Relaxed structures from a DFT study of Pd on Cd's site in CdTe (F-43m)

They can include metastable forms and reference structures, such as a clean host or a free molecule. Learned potentials proposed many of the starting structures, and made any amorphous part.

A periodic cell (Cd26PdTe27, charge +2), relaxed in HSE06 with forces of up to 0.11 eV/Å left:
54
Lattice="9.7754 0 -9.7754 0 9.7754 -9.7754 9.7754 9.7754 0" pbc="T T T"
Te 18.023 18.139 -18.049
Te 11.404 11.131 -17.914
Te 14.674 14.665 -17.946
Cd 9.789 6.607 -16.316
Cd 9.783 12.972 -16.285
Te 14.662 11.46 -14.662
Te 11.385 14.665 -14.651
Te 17.938 14.666 -14.68
Te 14.657 17.888 -14.668
Te 11.412 8.126 -14.624
Te 8.146 11.38 -14.633
Cd 6.525 6.503 -13.022
Cd 9.777 9.761 -13
Cd 13.01 13.054 -13.008
Te 11.372 4.786 -11.383
Te 8.149 8.109 -11.399
Te 14.6 8.117 -11.43
Te 17.904 11.109 -11.429
Te 4.913 11.378 -11.404
Te 11.383 11.409 -11.403
Te 8.146 14.7 -11.405
Te 14.646 14.666 -11.38
Te 11.267 18.138 -11.311
Pd 9.767 0.139 -9.783
Cd 9.771 6.491 -9.779
Cd 3.222 6.61 -9.759
Cd 16.302 6.601 -9.807
Cd 6.547 9.761 -9.773
Cd 12.982 9.759 -9.797
Cd 3.259 12.969 -9.768
Cd 16.292 12.962 -9.781
Cd 9.76 13.052 -9.789
Te 8.169 4.785 -8.178
Te 11.389 8.108 -8.161
Te 8.145 11.409 -8.167
Te 14.612 11.379 -8.167
Te 11.372 14.702 -8.175
Te 4.919 8.128 -8.14
Cd 6.522 6.44 -6.557
Cd 9.753 9.76 -6.569
Cd 6.476 0.08 -6.493
Cd 13.017 6.502 -6.535
Cd 6.537 13.053 -6.542
Cd 13.005 13.082 -6.548
Cd 3.345 9.724 -6.424
Te 8.117 8.114 -4.957
Te 4.873 4.855 -4.901
Te 11.383 11.38 -4.942
Cd 6.414 9.692 -3.366
Cd 3.277 0.078 -3.301
Cd 6.519 3.301 -3.252
Cd 9.743 6.596 -3.26
Cd 9.768 12.966 -3.266
Cd 3.225 6.441 -3.248

A periodic cell (Cd26PdTe27, charge +1, net moment 3 μB), relaxed in HSE06:
54
Lattice="9.7754 0 -9.7754 0 9.7754 -9.7754 9.7754 9.7754 0" pbc="T T T"
Te 11.284 11.286 -18.043
Te 17.977 18.004 -17.974
Te 14.652 14.654 -17.929
Cd 9.794 6.54 -16.285
Cd 13.022 9.778 -16.301
Cd 16.294 13.047 -16.293
Te 11.408 8.148 -14.653
Te 14.663 11.407 -14.663
Te 11.402 14.655 -14.671
Te 17.926 14.655 -14.654
Te 14.664 17.919 -14.663
Te 8.158 11.399 -14.64
Cd 6.527 6.531 -13.022
Cd 9.787 9.776 -13.009
Cd 13.035 13.046 -13.029
Te 11.4 4.879 -11.403
Te 8.152 8.139 -11.397
Te 14.657 8.147 -11.407
Te 4.905 11.398 -11.395
Te 11.408 11.412 -11.403
Te 8.158 14.676 -11.394
Te 14.673 14.655 -11.396
Te 18.034 11.295 -11.29
Te 11.353 18.005 -11.348
Cd 3.261 6.539 -9.755
Cd 9.776 6.518 -9.774
Cd 16.293 6.539 -9.789
Cd 6.534 9.776 -9.766
Cd 13.016 9.774 -9.782
Cd 9.775 13.034 -9.774
Pd 9.771 19.48 -9.779
Cd 6.53 3.246 -9.748
Te 11.398 8.137 -8.153
Te 14.645 11.396 -8.155
Te 11.392 14.673 -8.156
Te 8.15 4.879 -8.146
Te 4.894 8.148 -8.142
Te 8.141 11.412 -8.147
Cd 6.511 0.061 -6.503
Cd 9.758 3.245 -6.524
Cd 3.25 3.281 -6.526
Cd 6.51 6.509 -6.509
Cd 13.028 6.53 -6.525
Cd 9.763 9.774 -6.54
Te 4.886 4.87 -4.888
Te 8.142 8.146 -4.895
Te 11.392 11.395 -4.91
Cd 3.268 0.06 -3.269
Cd 3.268 6.51 -3.262
Cd 9.764 6.541 -3.26
Cd 0.024 3.245 -3.249
Cd 6.527 3.284 -3.246
Cd 6.529 9.776 -3.247
Cd 3.246 3.245 -0.021

A periodic cell (Cd26PdTe27, net moment 2 μB), relaxed in HSE06:
54
Lattice="9.7754 0 -9.7754 0 9.7754 -9.7754 9.7754 9.7754 0" pbc="T T T"
Cd 13.014 12.985 -19.499
Te 18.028 18.052 -18.034
Te 11.392 11.255 -17.926
Te 14.67 14.681 -17.938
Cd 9.769 6.59 -16.325
Cd 9.828 12.99 -16.305
Cd 16.302 13.076 -16.296
Cd 13.073 9.783 -16.248
Te 8.157 11.399 -14.653
Te 14.665 11.449 -14.66
Te 11.393 14.682 -14.654
Te 17.943 14.68 -14.665
Te 14.666 17.935 -14.662
Te 11.42 8.128 -14.644
Cd 6.519 6.524 -13.03
Cd 9.787 9.775 -13.025
Cd 6.525 13.047 -13.021
Cd 19.514 12.982 -13.008
Cd 13.03 13.075 -13.019
Te 11.389 4.823 -11.386
Te 8.15 8.138 -11.396
Te 14.646 8.116 -11.423
Te 17.93 11.238 -11.4
Te 4.891 11.396 -11.396
Te 11.409 11.407 -11.404
Te 8.152 14.674 -11.403
Te 14.662 14.678 -11.378
Te 11.288 18.051 -11.302
Pd 9.775 0.12 -9.775
Cd 9.777 6.505 -9.774
Cd 3.219 6.588 -9.781
Cd 16.333 6.58 -9.765
Cd 6.515 9.772 -9.761
Cd 13.037 9.768 -9.789
Cd 9.774 13.04 -9.776
Cd 16.324 12.98 -9.811
Te 8.166 4.824 -8.159
Te 11.399 8.137 -8.152
Te 14.654 11.394 -8.155
Te 11.394 14.677 -8.153
Te 4.9 8.125 -8.127
Te 8.14 11.407 -8.146
Cd 6.547 0.022 -6.538
Cd 6.533 6.47 -6.537
Cd 13.037 6.528 -6.516
Cd 9.759 9.771 -6.523
Cd 13.023 13.05 -6.53
Te 4.885 4.862 -4.89
Te 8.126 8.119 -4.91
Te 11.394 11.394 -4.903
Cd 6.474 9.767 -3.303
Cd 3.231 0.02 -3.235
Cd 3.239 6.47 -3.241
Cd 9.785 6.583 -3.227

A periodic cell (Cd26PdTe27, charge -1, net moment 1 μB), relaxed in HSE06:
54
Lattice="9.7754 0 -9.7754 0 9.7754 -9.7754 9.7754 9.7754 0" pbc="T T T"
Cd 12.994 13.024 -19.481
Cd 16.337 16.324 -19.518
Te 11.338 11.345 -17.979
Te 18.059 17.946 -18.03
Te 14.67 14.678 -17.917
Cd 16.386 19.517 -16.363
Cd 9.767 6.54 -16.309
Cd 12.998 9.856 -16.324
Cd 9.843 13.028 -16.326
Cd 16.287 13.055 -16.273
Cd 13.056 16.317 -16.273
Te 11.416 8.15 -14.669
Te 8.159 11.408 -14.683
Te 14.669 11.398 -14.656
Te 11.413 14.678 -14.655
Te 17.925 14.679 -14.656
Te 14.668 17.975 -14.657
Cd 6.509 6.546 -13.037
Cd 13.039 6.548 -13.015
Cd 9.786 9.792 -13.044
Cd 16.342 9.854 -12.987
Cd 6.514 13.024 -13.033
Cd 19.503 13.032 -12.986
Cd 13.056 13.056 -13.036
Cd 9.805 16.319 -12.996
Cd 12.958 19.518 -12.944
Te 11.414 4.886 -11.4
Te 8.151 8.157 -11.399
Te 14.692 8.152 -11.398
Te 4.864 11.406 -11.39
Te 11.418 11.406 -11.401
Te 8.143 14.644 -11.407
Te 14.668 14.68 -11.393
Te 17.997 11.352 -11.34
Te 11.283 17.95 -11.275
Pd 9.776 0.005 -9.77
Cd 9.781 6.52 -9.769
Cd 6.505 9.792 -9.763
Cd 13.062 9.788 -9.768
Cd 16.347 13.025 -9.826
Cd 9.786 13.051 -9.764
Cd 13.007 16.324 -9.784
Te 8.15 4.885 -8.137
Te 4.876 8.152 -8.135
Te 11.412 8.154 -8.139
Te 8.149 11.406 -8.132
Te 14.701 11.403 -8.147
Te 11.428 14.64 -8.123
Cd 3.284 3.243 -6.495
Cd 6.531 6.547 -6.515
Cd 9.783 9.787 -6.489
Te 4.896 4.895 -4.879
Te 8.15 8.15 -4.863
Te 11.405 11.406 -4.854

A periodic cell (Cd26PdTe27, charge -2), relaxed in HSE06:
54
Lattice="9.7754 0 -9.7754 0 9.7754 -9.7754 9.7754 9.7754 0" pbc="T T T"
Cd 12.972 12.982 -19.466
Cd 16.353 16.363 -19.444
Te 11.29 11.289 -18.04
Te 18.017 18.028 -17.992
Te 14.662 14.649 -17.931
Cd 9.865 12.981 -16.357
Cd 12.975 9.882 -16.35
Cd 16.275 13.052 -16.264
Cd 13.041 16.274 -16.285
Cd 19.465 16.352 -16.328
Cd 16.338 19.495 -16.326
Te 11.408 8.147 -14.686
Te 8.138 11.421 -14.678
Te 14.672 11.374 -14.653
Te 11.395 14.65 -14.665
Te 14.663 17.91 -14.662
Te 17.935 14.649 -14.644
Cd 9.782 9.797 -13.063
Cd 13.061 13.053 -13.052
Cd 6.519 6.515 -13.03
Cd 13.034 6.567 -13.01
Cd 19.478 12.981 -12.954
Cd 6.54 13.065 -13.013
Cd 9.882 16.364 -12.971
Cd 13 19.493 -12.984
Cd 16.378 9.896 -12.948
Te 11.42 4.874 -11.408
Te 8.151 8.155 -11.399
Te 14.706 8.152 -11.393
Te 4.877 11.42 -11.414
Te 11.41 11.409 -11.402
Te 14.68 14.648 -11.39
Te 8.155 14.705 -11.395
Te 18.066 11.29 -11.257
Te 11.334 18.027 -11.307
Cd 12.999 16.352 -9.858
Cd 9.778 6.5 -9.772
Pd 0.018 9.745 -9.756
Cd 6.49 9.798 -9.765
Cd 13.07 9.79 -9.77
Cd 16.369 12.981 -9.844
Cd 9.783 13.079 -9.768
Te 8.143 4.873 -8.131
Te 4.866 8.147 -8.141
Te 11.407 8.147 -8.143
Te 8.152 11.409 -8.137
Te 14.683 11.418 -8.129
Te 11.41 14.7 -8.139
Cd 3.256 3.286 -6.515
Cd 6.54 6.563 -6.514
Cd 9.783 9.789 -6.477
Te 4.894 4.91 -4.878
Te 11.421 11.417 -4.862
Te 8.157 8.151 -4.843

A periodic cell (Cd26PdTe27, charge +1, net moment 1 μB), relaxed in HSE06:
54
Lattice="9.7754 0 -9.7754 0 9.7754 -9.7754 9.7754 9.7754 0" pbc="T T T"
Cd 13.015 13.005 -19.495
Te 18.058 18.035 -18.057
Te 11.383 11.243 -17.919
Te 14.672 14.688 -17.924
Cd 9.796 6.572 -16.306
Cd 9.819 13.012 -16.289
Cd 16.298 13.064 -16.294
Cd 13.069 9.779 -16.237
Te 14.663 11.444 -14.653
Te 17.926 14.685 -14.665
Te 14.66 17.951 -14.656
Te 11.422 8.126 -14.632
Te 8.172 11.386 -14.648
Te 11.4 14.689 -14.642
Cd 6.514 6.539 -13.024
Cd 9.793 9.764 -13.007
Cd 6.518 13.031 -13.022
Cd 19.512 13 -13.017
Cd 13.028 13.065 -13.012
Te 11.382 4.817 -11.382
Te 8.151 8.131 -11.39
Te 14.637 8.12 -11.419
Te 17.933 11.22 -11.394
Te 4.886 11.387 -11.371
Te 11.405 11.407 -11.399
Te 8.145 14.656 -11.401
Te 14.651 14.688 -11.38
Te 11.247 18.038 -11.271
Pd 9.772 0.102 -9.768
Cd 9.773 6.498 -9.772
Cd 16.319 6.568 -9.791
Cd 6.53 9.767 -9.753
Cd 13.016 9.76 -9.789
Cd 9.773 13.039 -9.771
Cd 16.311 12.998 -9.805
Cd 3.222 6.58 -9.743
Te 8.163 4.819 -8.159
Te 11.392 8.128 -8.153
Te 14.654 11.38 -8.169
Te 4.9 8.134 -8.121
Te 8.138 11.41 -8.141
Te 11.398 14.658 -8.142
Cd 6.55 0.051 -6.54
Cd 6.523 6.466 -6.533
Cd 13.032 6.541 -6.512
Cd 9.752 9.762 -6.534
Cd 13.029 13.032 -6.519
Te 4.885 4.846 -4.885
Te 8.121 8.12 -4.914
Te 11.373 11.383 -4.897
Cd 6.469 9.756 -3.304
Cd 3.221 0.053 -3.222
Cd 3.242 6.461 -3.238
Cd 9.751 6.567 -3.235

A periodic cell (Cd26PdTe27, charge +2), relaxed in DD-RSH-CAM:
54
Lattice="9.7754 0 -9.7754 0 9.7754 -9.7754 9.7754 9.7754 0" pbc="T T T"
Te 18.046 18.187 -18.067
Te 14.676 14.676 -17.954
Te 11.421 11.091 -17.896
Cd 9.789 6.615 -16.326
Cd 9.796 12.966 -16.289
Te 14.662 11.476 -14.663
Te 17.943 14.677 -14.684
Te 14.657 17.89 -14.668
Te 11.411 8.112 -14.609
Te 8.152 11.386 -14.627
Te 11.377 14.676 -14.647
Cd 6.525 6.502 -13.021
Cd 9.778 9.758 -12.995
Cd 13.004 13.064 -13.003
Te 17.883 11.07 -11.451
Te 11.357 4.758 -11.37
Te 8.15 8.104 -11.399
Te 14.586 8.103 -11.428
Te 4.917 11.383 -11.397
Te 11.385 11.413 -11.404
Te 8.153 14.713 -11.398
Te 14.643 14.676 -11.375
Te 11.251 18.187 -11.286
Pd 9.763 0.215 -9.787
Cd 9.769 6.482 -9.781
Cd 3.214 6.617 -9.759
Cd 16.314 6.612 -9.804
Cd 6.552 9.758 -9.773
Cd 12.978 9.756 -9.797
Cd 3.253 12.962 -9.755
Cd 16.292 12.956 -9.797
Cd 9.761 13.052 -9.788
Te 8.182 4.758 -8.193
Te 11.387 8.102 -8.164
Te 8.144 11.412 -8.166
Te 14.609 11.382 -8.172
Te 11.367 14.713 -8.18
Te 4.934 8.114 -8.141
Cd 6.535 6.412 -6.569
Cd 9.752 9.756 -6.574
Cd 12.999 13.084 -6.554
Cd 6.471 0.097 -6.486
Cd 13.015 6.501 -6.538
Cd 6.542 13.064 -6.548
Cd 3.372 9.684 -6.398
Te 8.119 8.1 -4.97
Te 4.874 4.85 -4.901
Te 11.378 11.384 -4.946
Cd 6.382 9.651 -3.396
Cd 3.284 0.096 -3.306
Cd 9.753 12.961 -3.266
Cd 6.526 3.305 -3.245
Cd 3.212 6.413 -3.235
Cd 9.746 6.609 -3.245

A periodic cell (Cd26PdTe27, charge +1, net moment 3 μB), relaxed in DD-RSH-CAM:
54
Lattice="9.7754 0 -9.7754 0 9.7754 -9.7754 9.7754 9.7754 0" pbc="T T T"
Te 11.277 11.28 -18.051
Te 17.97 18.008 -17.968
Te 14.653 14.655 -17.931
Cd 9.796 6.541 -16.284
Cd 13.019 9.781 -16.305
Cd 16.293 13.046 -16.293
Te 11.411 8.15 -14.653
Te 14.663 11.404 -14.663
Te 11.4 14.656 -14.671
Te 17.927 14.656 -14.654
Te 14.664 17.917 -14.663
Te 8.16 11.401 -14.639
Cd 6.528 6.529 -13.021
Cd 9.788 9.776 -13.009
Cd 16.307 9.779 -13.02
Cd 13.035 13.045 -13.03
Te 11.401 4.879 -11.403
Te 8.152 8.139 -11.397
Te 14.658 8.149 -11.408
Te 4.906 11.399 -11.393
Te 11.408 11.412 -11.404
Te 8.158 14.676 -11.394
Te 14.672 14.656 -11.395
Te 11.36 18.008 -11.353
Te 18.041 11.291 -11.283
Cd 3.263 6.539 -9.753
Cd 9.776 6.517 -9.774
Cd 16.292 6.539 -9.79
Cd 6.534 9.775 -9.765
Cd 13.016 9.773 -9.783
Cd 9.775 13.033 -9.775
Pd 9.77 19.472 -9.78
Cd 6.532 3.245 -9.749
Te 11.398 8.137 -8.153
Te 14.644 11.397 -8.157
Te 11.392 14.674 -8.156
Te 8.15 4.879 -8.145
Te 4.894 8.15 -8.14
Te 8.141 11.412 -8.147
Cd 6.508 0.067 -6.499
Cd 9.761 3.243 -6.527
Cd 3.25 3.281 -6.526
Cd 6.51 6.509 -6.509
Cd 13.027 6.529 -6.526
Cd 9.762 9.773 -6.54
Te 4.886 4.869 -4.888
Te 8.14 8.147 -4.895
Te 11.39 11.396 -4.912
Cd 3.272 0.066 -3.273
Cd 3.268 6.51 -3.261
Cd 9.763 6.541 -3.261
Cd 0.023 3.244 -3.247
Cd 6.527 3.284 -3.246
Cd 3.243 3.242 -0.018

A periodic cell (Cd26PdTe27, net moment 2 μB), relaxed in DD-RSH-CAM:
54
Lattice="9.7754 0 -9.7754 0 9.7754 -9.7754 9.7754 9.7754 0" pbc="T T T"
Cd 13.016 12.988 -19.499
Te 18.036 18.054 -18.043
Te 11.421 11.261 -17.898
Te 14.674 14.684 -17.94
Cd 9.775 6.586 -16.325
Cd 9.828 12.992 -16.302
Cd 16.304 13.076 -16.297
Te 8.159 11.4 -14.653
Te 14.665 11.451 -14.659
Te 11.392 14.686 -14.651
Te 17.945 14.683 -14.668
Te 14.666 17.94 -14.661
Te 11.418 8.127 -14.638
Cd 6.518 6.523 -13.03
Cd 9.785 9.774 -13.023
Cd 6.524 13.043 -13.022
Cd 19.511 12.984 -13.012
Cd 13.03 13.075 -13.017
Te 11.385 4.819 -11.384
Te 8.152 8.134 -11.396
Te 14.638 8.119 -11.42
Te 17.906 11.242 -11.425
Te 4.891 11.397 -11.392
Te 11.409 11.408 -11.405
Te 8.152 14.673 -11.401
Te 14.659 14.683 -11.377
Te 11.281 18.053 -11.294
Pd 9.776 0.151 -9.776
Cd 9.777 6.499 -9.774
Cd 3.219 6.584 -9.775
Cd 16.33 6.578 -9.773
Cd 6.519 9.772 -9.764
Cd 13.032 9.769 -9.785
Cd 9.775 13.041 -9.775
Cd 16.32 12.982 -9.814
Te 8.168 4.82 -8.163
Te 11.398 8.133 -8.154
Te 14.655 11.396 -8.158
Te 11.394 14.676 -8.153
Te 4.905 8.126 -8.131
Te 8.14 11.409 -8.146
Cd 6.548 0.025 -6.54
Cd 6.534 6.464 -6.541
Cd 13.038 6.528 -6.515
Cd 3.312 9.763 -6.459
Cd 9.763 9.771 -6.526
Cd 13.023 13.045 -6.53
Te 4.885 4.863 -4.89
Te 8.13 8.121 -4.917
Te 11.39 11.397 -4.9
Cd 6.461 9.748 -3.315
Cd 3.23 0.024 -3.233
Cd 3.236 6.464 -3.238
Cd 9.777 6.579 -3.227

A periodic cell (Cd26PdTe27, charge -1, net moment 1 μB), relaxed in DD-RSH-CAM:
54
Lattice="9.7754 0 -9.7754 0 9.7754 -9.7754 9.7754 9.7754 0" pbc="T T T"
Cd 13 13.027 -19.486
Cd 16.335 16.321 -19.518
Te 11.351 11.359 -17.967
Te 18.044 17.936 -18.014
Te 14.669 14.678 -17.916
Cd 16.382 19.513 -16.36
Cd 9.768 6.537 -16.306
Cd 13.002 9.849 -16.32
Cd 9.838 13.032 -16.32
Cd 16.288 13.055 -16.274
Cd 13.057 16.32 -16.271
Te 11.416 8.149 -14.667
Te 8.156 11.409 -14.682
Te 14.669 11.399 -14.656
Te 11.414 14.678 -14.656
Te 17.924 14.679 -14.655
Te 14.667 17.977 -14.657
Cd 9.733 3.26 -12.992
Cd 6.507 6.548 -13.039
Cd 13.041 6.547 -13.017
Cd 9.785 9.792 -13.044
Cd 16.338 9.848 -12.991
Cd 6.513 13.023 -13.034
Cd 13.055 13.056 -13.034
Cd 9.805 16.316 -12.998
Cd 12.962 19.514 -12.947
Te 11.415 4.889 -11.401
Te 8.151 8.157 -11.399
Te 14.69 8.151 -11.397
Te 4.865 11.406 -11.393
Te 11.418 11.406 -11.4
Te 17.984 11.367 -11.353
Te 8.142 14.644 -11.408
Te 14.669 14.68 -11.394
Te 11.299 17.941 -11.29
Pd 9.776 0.004 -9.77
Cd 9.781 6.52 -9.769
Cd 6.505 9.792 -9.765
Cd 13.062 9.789 -9.767
Cd 16.341 13.029 -9.821
Cd 9.786 13.051 -9.764
Cd 13.009 16.321 -9.785
Te 8.149 4.888 -8.136
Te 4.878 8.151 -8.135
Te 11.412 8.154 -8.139
Te 8.15 11.406 -8.133
Te 14.701 11.403 -8.144
Te 11.429 14.639 -8.121
Cd 3.285 3.241 -6.494
Cd 6.53 6.546 -6.514
Cd 9.784 9.788 -6.489
Te 4.896 4.896 -4.879
Te 8.151 8.149 -4.865
Te 11.408 11.406 -4.855

A periodic cell (Cd26PdTe27, charge -2), relaxed in DD-RSH-CAM:
54
Lattice="9.7754 0 -9.7754 0 9.7754 -9.7754 9.7754 9.7754 0" pbc="T T T"
Cd 12.972 12.982 -19.466
Cd 16.353 16.363 -19.444
Te 11.29 11.289 -18.04
Te 18.017 18.028 -17.992
Te 14.662 14.649 -17.931
Cd 9.865 12.981 -16.357
Cd 12.975 9.882 -16.35
Cd 16.275 13.052 -16.264
Cd 13.041 16.274 -16.285
Cd 19.465 16.352 -16.328
Cd 16.338 19.495 -16.326
Te 11.408 8.147 -14.686
Te 8.138 11.421 -14.678
Te 14.672 11.374 -14.653
Te 11.395 14.65 -14.665
Te 14.663 17.91 -14.662
Te 17.935 14.649 -14.644
Cd 9.782 9.797 -13.063
Cd 13.061 13.053 -13.052
Cd 6.519 6.515 -13.03
Cd 13.034 6.567 -13.01
Cd 19.478 12.981 -12.954
Cd 6.54 13.065 -13.013
Cd 9.882 16.364 -12.971
Cd 13 19.493 -12.984
Cd 16.378 9.896 -12.948
Te 11.42 4.874 -11.408
Te 8.151 8.155 -11.399
Te 14.706 8.152 -11.393
Te 4.877 11.42 -11.414
Te 11.41 11.409 -11.402
Te 14.68 14.648 -11.39
Te 8.155 14.705 -11.395
Te 18.066 11.29 -11.257
Te 11.334 18.027 -11.307
Cd 12.999 16.352 -9.858
Cd 9.778 6.5 -9.772
Pd 0.018 9.745 -9.756
Cd 6.49 9.798 -9.765
Cd 13.07 9.79 -9.77
Cd 16.369 12.981 -9.844
Cd 9.783 13.079 -9.768
Te 8.143 4.873 -8.131
Te 4.866 8.147 -8.141
Te 11.407 8.147 -8.143
Te 8.152 11.409 -8.137
Te 14.683 11.418 -8.129
Te 11.41 14.7 -8.139
Cd 3.256 3.286 -6.515
Cd 6.54 6.563 -6.514
Cd 9.783 9.789 -6.477
Te 4.894 4.91 -4.878
Te 11.421 11.417 -4.862
Te 8.157 8.151 -4.843

A periodic cell (Cd26PdTe27, charge +1, net moment 1 μB), relaxed in DD-RSH-CAM:
54
Lattice="9.7754 0 -9.7754 0 9.7754 -9.7754 9.7754 9.7754 0" pbc="T T T"
Cd 13.015 13.002 -19.49
Te 18.048 18.039 -18.051
Te 11.401 11.249 -17.903
Te 14.67 14.688 -17.928
Cd 9.787 6.575 -16.312
Cd 9.823 13.008 -16.29
Cd 16.298 13.07 -16.294
Cd 13.076 9.774 -16.231
Te 14.663 11.449 -14.653
Te 17.931 14.685 -14.663
Te 14.661 17.954 -14.656
Te 11.421 8.122 -14.632
Te 8.169 11.387 -14.649
Te 11.397 14.688 -14.644
Cd 6.509 6.538 -13.028
Cd 9.791 9.766 -13.01
Cd 6.519 13.029 -13.02
Cd 19.505 12.994 -13.015
Cd 13.028 13.071 -13.011
Te 11.382 4.813 -11.382
Te 8.15 8.129 -11.391
Te 14.636 8.116 -11.418
Te 17.917 11.224 -11.408
Te 4.885 11.388 -11.374
Te 11.406 11.407 -11.4
Te 8.143 14.657 -11.402
Te 14.653 14.688 -11.376
Te 11.257 18.042 -11.277
Pd 9.772 0.117 -9.768
Cd 9.773 6.496 -9.772
Cd 3.218 6.583 -9.752
Cd 16.322 6.571 -9.784
Cd 6.526 9.768 -9.755
Cd 13.019 9.762 -9.787
Cd 9.773 13.042 -9.771
Cd 16.311 12.993 -9.812
Te 8.162 4.816 -8.159
Te 11.393 8.126 -8.152
Te 14.655 11.382 -8.166
Te 4.901 8.13 -8.122
Te 8.138 11.41 -8.141
Te 11.399 14.659 -8.141
Cd 6.551 0.041 -6.541
Cd 6.524 6.465 -6.535
Cd 13.037 6.542 -6.508
Cd 9.754 9.764 -6.531
Cd 13.027 13.03 -6.521
Te 4.885 4.845 -4.885
Te 8.123 8.117 -4.914
Te 11.376 11.385 -4.896
Cd 6.463 9.753 -3.309
Cd 3.22 0.044 -3.221
Cd 3.241 6.459 -3.237
Cd 9.759 6.571 -3.23

A periodic cell (Cd26PdTe27, charge -1, net moment 1 μB), relaxed in HSE06:
54
Lattice="9.7754 0 -9.7754 0 9.7754 -9.7754 9.7754 9.7754 0" pbc="T T T"
Cd 12.99 13.002 -19.482
Cd 16.315 16.317 -19.498
Te 11.347 11.317 -17.982
Te 18.025 17.914 -17.994
Te 14.649 14.656 -17.91
Cd 12.991 9.834 -16.305
Cd 9.839 12.993 -16.319
Cd 16.271 13.037 -16.27
Cd 13.03 16.287 -16.266
Cd 19.513 16.305 -16.283
Cd 16.355 19.484 -16.335
Te 11.402 8.132 -14.655
Te 8.143 11.386 -14.675
Te 14.649 11.387 -14.643
Te 11.386 14.662 -14.633
Te 17.901 14.656 -14.643
Te 14.643 17.933 -14.635
Cd 13.026 6.523 -13.011
Cd 9.77 9.776 -13.033
Cd 16.321 9.812 -13.009
Cd 6.513 13.023 -13.031
Cd 19.514 13.012 -13.016
Cd 13.044 13.052 -13.015
Cd 16.264 16.281 -13.009
Te 11.404 4.857 -11.398
Te 8.137 8.131 -11.389
Te 14.678 8.131 -11.395
Te 18.005 11.318 -11.394
Te 4.862 11.397 -11.398
Te 11.399 11.393 -11.39
Te 8.126 14.652 -11.405
Te 14.643 14.663 -11.352
Te 11.239 18.02 -11.286
Cd 9.77 6.491 -9.767
Cd 6.49 9.774 -9.767
Cd 13.048 9.772 -9.768
Pd 19.497 9.796 -9.751
Cd 9.766 13.049 -9.768
Cd 16.36 12.968 -9.841
Cd 12.953 16.362 -9.806
Te 8.146 4.837 -8.143
Te 4.856 8.136 -8.138
Te 11.4 8.125 -8.14
Te 8.131 11.395 -8.14
Te 14.702 11.373 -8.149
Te 11.4 14.657 -8.135
Cd 6.506 6.502 -6.546
Cd 9.765 9.77 -6.507
Cd 13.051 13.03 -6.542
Te 4.879 4.875 -4.884
Te 8.123 8.12 -4.898
Te 11.405 11.4 -4.901
Cd 9.78 6.56 -3.22
Cd 12.956 9.76 -3.199

A periodic cell (Cd26PdTe27, charge -1, net moment 1 μB), relaxed in DD-RSH-CAM with forces of up to 0.12 eV/Å left:
54
Lattice="9.7754 0 -9.7754 0 9.7754 -9.7754 9.7754 9.7754 0" pbc="T T T"
Cd 12.993 13.001 -19.487
Cd 16.314 16.322 -19.491
Te 11.369 11.332 -17.963
Te 17.999 17.914 -17.966
Te 14.655 14.651 -17.918
Cd 12.997 9.823 -16.291
Cd 9.829 12.99 -16.31
Cd 16.275 13.039 -16.269
Cd 13.032 16.277 -16.274
Cd 19.501 16.311 -16.284
Cd 16.338 19.485 -16.318
Te 11.4 8.13 -14.657
Te 8.136 11.395 -14.664
Te 14.656 11.393 -14.644
Te 17.91 14.65 -14.644
Te 11.39 14.655 -14.638
Te 14.65 17.918 -14.64
Cd 13.018 6.517 -13.01
Cd 9.772 9.773 -13.033
Cd 16.311 9.798 -13.014
Cd 6.514 13.031 -13.014
Cd 13.046 13.047 -13.009
Cd 19.518 13.007 -13.017
Cd 16.273 16.269 -13.008
Te 11.4 4.855 -11.4
Te 8.138 8.133 -11.392
Te 14.67 8.128 -11.4
Te 18.007 11.314 -11.414
Te 4.863 11.398 -11.399
Te 11.398 11.396 -11.39
Te 8.133 14.67 -11.395
Te 14.654 14.654 -11.348
Te 11.262 18.022 -11.33
Pd 9.742 0.021 -9.759
Cd 9.769 6.49 -9.767
Cd 6.491 9.772 -9.764
Cd 13.048 9.771 -9.766
Cd 16.363 12.952 -9.833
Cd 9.767 13.051 -9.763
Cd 12.951 16.363 -9.816
Te 8.142 4.84 -8.144
Te 4.85 8.14 -8.141
Te 11.399 8.129 -8.142
Te 8.132 11.399 -8.14
Te 14.686 11.388 -8.14
Te 11.388 14.681 -8.141
Cd 6.497 6.498 -6.543
Cd 9.764 9.771 -6.504
Cd 13.035 13.046 -6.54
Te 4.876 4.877 -4.879
Te 8.119 8.12 -4.903
Te 11.406 11.408 -4.905
Cd 9.783 6.553 -3.228
Cd 12.976 9.754 -3.22
